First-principles data

Hf4ZrS6Se4 (P3m1) | TPSSh | calculated direct gap Eg,dir 1.897 eV
ZrSiC2 (P63mc) | SCAN | volume per atom 13.3 Å3/atom
Ca4SbBr5 (C2/m), +3% axial strain along [010] at fixed cross-section | PET-OMat-S (machine-learned potential) | strain-induced change in total energy 4.022 meV per atom | uniaxial stress (tension positive) 1.208 GPa
CaMg2Hf9C3 (P-3m1) | DFT (LDA) (remark: doubtful: it includes the strain energy of another functional's geometry) | ΔHf -0.21 eV atom⁻¹
La2PdAs2 (P6_3/mmc), biaxial ε∥ = +3%, (0001) plane | DFT-r2SCAN | volume per atom 26.3 Å3/atom
Y3MoO6 (R-3) | DFT-r2SCAN (remark: doubtful: a missing or small moment may come from starting with too little spin, or none) | near-Fermi-level density of states (DOS, window half-width ≈ 0.4 eV) 0.569 states/eV per atom
C7H3ClN2O2 (P-1) | rVV10 (remark: doubtful) | orientationally averaged effective hole mass (harmonic average) 3.806 m_0
Nb2Mo2CN3 (P3m1), under an applied pressure of 6 GPa | revTPSS | near-Fermi-level density of states (DOS, window half-width ≈ 0.2 eV) 0.370 states/eV per atom
Mg2SbAs3 (Cmc2_1) | DFT-HSE06 | electron band mass 0.37 m_0
BaAl2Ti2O8 (P-3) | LDA+U | calculated direct gap Eg,dir 4.798 eV
Nb3B4 (Immm) | DFT-r2SCAN | a-axis lattice constant 3.144 Å | b lattice parameter 3.301 Å | c-axis lattice parameter 14.10 Å | crystal density 7.309 g/cm^3 | ⟨dNN⟩ 2.071 Å; vs experiment: a = 3.137, b = 3.305, c = 14.82 Å (diffraction, on the paper's own axes), density 7.333 g/cm³ (D7b, orthorhombic, calculated from the unit cell)
K2HgSnSe4 (I-42m) | DFT-PBEsol | θD^el 162.6 K
AuHO (P-1) | rev-vdW-DF2 | near-Fermi-level density of states (DOS, window half-width ≈ 0.2 eV) 0.450 states/eV per atom | Voigt–Reuss–Hill shear modulus 19.34 GPa | Hill Young's modulus EH 51.31 GPa | Poisson's ratio from the Hill-averaged bulk and shear moduli 0.327
C8H12P4 (P-1) | HSE06+D3(BJ) | electron band mass 1.73 m_0
Y4Si2SeS (R3m) | SevenNet-0 (machine-learned potential) | wavenumber of the lowest-lying optical phonon at the Brillouin zone centre (negative if imaginary) 33.06 cm-1
Sc2FeCo3 (R-3m), biaxial ε∥ = +0.8%, (0001) plane | TASK | magnetic moment per atom 0.82 μ_B/atom
NbIr2 (P6/mmm) | MACE-MPA-0 (machine-learned potential) (remark: without LO-TO splitting) | maximum zone-center phonon frequency (no LO-TO splitting) 188 cm-1
NiAgPd2Sn2 (P3m1) | MACE-MPA-0 (machine-learned potential) (remark: without LO-TO splitting) | maximum zone-center phonon frequency (no LO-TO splitting) 170 cm-1
Hf3Fe (Cmcm) | DFT-r2SCAN | longest center-to-vertex distance in the Hf coordination polyhedron 2.594 Å
Lu2AlNbO7 (Cm) | DFT-r2SCAN | ΔHf -3.48 eV atom⁻¹
Cu2ZrTe3 (P2_1/m) | DFT (LDA) | volume per atom 24.2 Å3/atom
Mg2HfO4 (C2/m) | DFT (LDA) | ΔHf -3.46 eV atom⁻¹
HfMnRhCo (F-43m) | DFT (LDA) | calculated Eg 0.00 eV
Zr3Rh2PdAlIn2 (Amm2), +2% biaxial strain in the (001) plane | DFT-PBEsol | near-Fermi-level density of states (DOS, window half-width ≈ 0.2 eV) 0.547 states/eV per atom | strain-induced change in total energy 9.201 meV per atom | mean in-plane stress (negative in compression) 3.930 GPa
In5GaP6 (P3m1), +2% biaxial strain in (0001), no Poisson relaxation | HSE06@PBE | calculated direct gap Eg,dir 0.962 eV
NiCu4S5 (I-4) | DFT-PBEsol | calculated Eg 0.00 eV
NbSn3S3Se5 (Pm) | r²SCAN+rVV10 | ΔHf -0.60 eV atom⁻¹
Ba2BiBr (R-3m) | PET-OMAD-S (machine-learned potential) | bulk modulus K 22 GPa
CuFePb (P4/nmm) | rVV10 | single-crystal elastic constant C13 52.35 GPa | single-crystal elastic constant C33 69.31 GPa | single-crystal elastic constant C44 37.69 GPa | maximum local spin moment 2.519 μB | atomic orbital magnetic moment (most magnetic element) 0.065 μB | Poisson's ratio from the Hill-averaged bulk and shear moduli 0.325
Hg2PoTe (P4/mmm) | PET-MAD-S 1.6 (machine-learned potential) | wavenumber of the lowest-lying optical phonon at the Brillouin zone centre (negative if imaginary) 26.62 cm-1
iodide of Millon's base (Hg2NI) | GLLB-SC | orientationally averaged effective hole mass (harmonic average) 0.651 m_0
BeMnO2 (I-42d), in the BeCdO2 lattice | DFT-HSE06 | magnetic moment per atom 1.25 μ_B/atom